crystal; space group; case; functional; remark; volume [Å^3/atom]; experimental value
Al5Rh; P4/mmm; -; PET-OMat-S (machine-learned potential); -; 15.6; -
LiCrO2; C2/m; -; rigid-ion Morse (force field); doubtful: it relaxed to a cell whose proportions differ from the given one's by over 8%; 8.8; LiCrO2 (R-3m): volume 8.76 Å³/atom (diffraction)
Co2Fe9Ni; P4/mmm; -; PBEsol; -; 11.0; -
Al6Ge2Mn; P-62m; -; HSE06; -; 15.8; -
AuPdTa6; P4/mmm; -; EAM (force field); -; 18.1; -
Ba2BiO9Pb2Sc; Cmmm; -; SevenNet-0+D3(BJ) (machine-learned potential); -; 15.2; -
SrNiRuGe2; I-4m2; -0.8% biaxial strain in the (100) plane; r2SCAN; -; 18.4; -
AlAu6Y2; C2/m; -; SG4; -; 19.5; -
C5H5NTe3; P-1; -; rVV10; -; 15.1; -
B20 manganese monogermanide; -; under biaxial strain of +1% in the (111) plane; PBEsol; -; 13.0; -
C5H3Cl2N; Fmm2; -; r2SCAN+D3(BJ); -; 13.5; -
AuPd12Sn3; P4/mmm; +2% axial strain in the [001] direction; SOGGA; -; 15.4; -
Cd3MgS3Se2Zn; P1; ordered P1 structure with 45% unlike-atom pairs; r2SCAN; -; 24.8; -
zinc germanium diarsenide (ZnGeAs2); P-4m2; -; PBEsol; -; 22.4; ZnGeAs2 (I-42d): volume 22.40 Å³/atom (diffraction)
Ni7Pd; P-6m2; -; PBEsol; -; 11.0; -
NbV7B8; C2; +2% biaxial strain in the (001) plane; PBEsol; -; 9.5; -